Computed values

Ir₂NbZr₂ (Immm), keeping the Zr₂NbCo₂ lattice
functional: DFT-HSE06
electronic density of states near the Fermi level (within about 0.2 eV): 0.583 states/eV per atom

ordered In₀.₂₅Ga₀.₂₅Al₀.₅P (Pmm2)
functional: B3PW91
calculated lowest direct band-gap energy E_dir: 2.797 eV

ordered Cd₀.₇₅Zn₀.₂₅S₀.₅Te₀.₅ (R3m)
functional: rMS-RPBEl
remark: doubtful: it includes the strain energy of another functional's geometry
heat of formation: -0.48 eV per atom

BHf₂Se (R3m), keeping the Hf₂CSe lattice
functional: DFT-r2SCAN
bulk resistivity at room temperature: 29.2 micro-ohm cm

MgPd₂Sb (Fm3̄m)
functional: PET-OMAD-S (machine-learned potential)
heat of formation: -0.61 eV per atom

Hf₃IrRu₂ (P4/mmm)
functional: DFT (LDA)
electronic density of states near the Fermi level (within about 0.2 eV): 0.514 states/eV per atom

AlBCu₂Se₄ (I4̄)
functional: PET-OMAD-S (machine-learned potential)
bulk modulus K: 81 GPa

BeCd₄S₅ (I4̄)
functional: MACE-MPA-0 (machine-learned potential)
V/N: 23.2 Å³/atom

AlBN₂ (P4̄m2), [100], [001] shear strain component = +2.25%
functional: RS-DDH
calculated band gap Eg: 4.80 eV

HfInNiPt (F4̄3m)
functional: DFT-r2SCAN
electronic density of states near the Fermi level (within about 0.2 eV): 0.594 states/eV per atom
⟨vF⟩: 4.820 10⁵ m/s

Sr3BaS4 (Pm-3m)
functional: r²SCAN+D4+SOC
V/N: 28.9 Å³/atom

ordered Ge₀.₅Si₀.₅O₂ (Cmmm), under 3 GPa
functional: DFT-HSE06
calculated lowest direct band-gap energy E_dir: 5.416 eV

Mg₂O₄Pt (Imma)
functional: DFT-r2SCAN
volumetric mass density: 6.597 g/cm^3
average nearest-neighbor distance ⟨dNN⟩: 1.997 Å
lattice parameter a: 5.935 Å
unit cell dimension b: 6.127 Å
cell parameter along the c axis: 8.519 Å
mean distance between the Mg site and its first-shell neighbors: 2.040 Å

Zn3N2 (C2/m)
functional: DFT-r2SCAN
remark: without LO-TO splitting
highest-frequency Γ mode without LO–TO splitting: 596 1/cm

B₂Ga₃Sb₅ (Imm2)
functional: DFT-r2SCAN
softest optical mode frequency at q = 0 (negative if unstable): 52.20 1/cm
mean phonon thermal conductivity κph at a temperature of 300 K: 26.50 W/m·K
average κL at room temperature (isotopically pure): 27.19 W/m·K

Au₂LaPd₃ (P6/mmm), keeping the SrPd₃Au₂ lattice
functional: HISS
electronic density of states near the Fermi level (within about 0.2 eV): 0.226 states/eV per atom

BeCd₃S₃Te (R3m), keeping the BeHg₃TeS₃ lattice
functional: GAM
remark: doubtful: this method may have relaxed the cell to another structure than the given one; without LO-TO splitting
highest-frequency Γ mode without LO–TO splitting: 405 1/cm

Y2PdAg (Amm2)
functional: DFT-r2SCAN
electronic density of states near the Fermi level (within about 0.2 eV): 0.604 states/eV per atom
⟨vF⟩: 4.477 10⁵ m/s

GaPdRuZr (I4̄m2)
functional: DFT-HSE06
remark: without LO-TO splitting
highest-frequency Γ mode without LO–TO splitting: 223 1/cm

O₂S (Ima2)
functional: DFT-r2SCAN
V/N: 22.2 Å³/atom
expt.: O2S (Aea2): volume = 18.45 Å³/atom (143 K, diffraction)

O₆Si₂Ti (P3̄1m)
functional: DFT-HSE06
V/N: 8.5 Å³/atom

SZn (P3m1), [0001], [11̄00] shear strain component = +1.8%
functional: DFT-r2SCAN
E(ε) − E(0): 0.600 meV/atom
shear stress τ: 0.545 GPa

Mo₅Ti₃ (Amm2)
functional: DFT-PBEsol
heat of formation: -0.10 eV per atom

stannite Cu₂GeSe₄Zn (I4̄2m), [001], [100] shear strain component = +1.8%
functional: DFT-PBEsol
E(ε) − E(0): 0.870 meV/atom
shear stress τ: 0.723 GPa

CrF₆ (R3̄), under 2 GPa
functional: r²SCAN+rVV10
remark: doubtful
V/N: 11.1 Å³/atom

YIn2ScN4 (Pm), on the lattice of YIn2GaN4
functional: DFT-HSE06
average nearest-neighbor distance ⟨dNN⟩: 2.101 Å
average of the 4 shortest interatomic distances from the Sc site: 2.067 Å

AgAl₂IO₃ (Cm)
functional: OFR2
electronic density of states near the Fermi level (within about 0.2 eV): 0.056 states/eV per atom

CsNO₂ (C2)
functional: GAM
hole effective mass mh* harmonically averaged over directions: 4.212 m_e
Hill-averaged shear modulus GH: 2.93 GPa
VRH-averaged elastic modulus E: 8.23 GPa
VRH Poisson's ratio: 0.406
longitudinal wave velocity of the polycrystalline aggregate: 2.520 km s⁻¹

SrCa2SnO (P4/mmm)
functional: DFT-PBEsol
V/N: 23.4 Å³/atom

CsCuCdS2 (Cmme)
functional: DFT-PBEsol
V/N: 26.0 Å³/atom

Ca₃GaO (Pm3̄m)
functional: TM
heat of formation: -1.41 eV per atom

A15 V3Au (Pm-3n), +2.4% biaxial strain in the (001) plane
functional: DFT (LDA)
softest optical mode frequency at q = 0 (negative if unstable): 65.86 1/cm